First-principles data

CdSnCl₆ (space group No. 148) was studied in DFT (PBEsol), where its frequency of the lowest Γ-point optical mode (negative values denote imaginary frequencies) equals 61.50 cm^-1.

Within SCAN0, Be3ZnTe4 (space group P-43m) is found to have an average volume per atom of 23.6 Å³/atom.

WNi₂Al (space group No. 194) was studied in SCAN (remark: doubtful: it includes the strain energy of another functional's geometry), where its formation energy per atom equals -0.20 eV atom⁻¹.

HfZr2VN4 (space group Pmmm) was studied in DFT (r2SCAN), where its density of states N(E) averaged over approximately EF ± 0.2 eV equals 0.269 states/eV per atom, its degree of spin polarisation around EF equals -1.53 % and its maximum atom-resolved spin moment equals 2.052 Bohr magnetons.

Within DFT (r2SCAN), Cd4PbS3Se2 (space group Imm2) (remark: without LO-TO splitting) is found to have a highest optical phonon frequency at Γ of 273 cm^-1.

Within DFT (PBEsol), La4Pd2Zn2BC (space group I4/mmm) (remark: without LO-TO splitting) is found to have a highest optical phonon frequency at Γ of 803 cm^-1.

Within PET-MAD-S 1.6 (machine-learned potential), ZrMo₂CN₂ (space group No. 107) (remark: without LO-TO splitting) is found to have a highest optical phonon frequency at Γ of 663 cm^-1.

Sr₂RhAuN (space group No. 123) was studied in SCAN+rVV10, where its average volume per atom equals 21.6 Å³/atom.

Within RS-DDH, β-Cu2HgI4 (space group I-42m) is found to have a theoretical minimum direct band gap of 2.091 eV. In the lab, Cu2HgI4 (I-42m) shows a band gap of 1.96 eV (film, optical measurement).

K₄CdAsP (space group No. 160) was studied in DFT (PBEsol), where its calculated density equals 2.448 g/cm3, its average nearest-neighbor distance equals 2.928 Å, its unit cell dimension a equals 5.683 Å, its cell parameter along the c axis equals 27.26 Å, its mean As NN distance equals 2.480 Å and its mean P NN distance equals 2.389 Å.

Within DFT (r2SCAN), Zr₄Bi₃AsSe₄ (space group No. 8) is found to have a maximum zone-centre vibrational frequency of the computational cell of 228.4 cm^-1 and an energy of mixing ΔE_mix (reference states: ZrAsSe and ZrBiSe, both in space group Immm) of 9.099 meV atom⁻¹.

Na₃TaSe₄ (space group No. 121) (at 1.5 GPa) was studied in DFT (PBEsol) (remark: without LO-TO splitting), where its highest optical phonon frequency at Γ equals 283 cm^-1.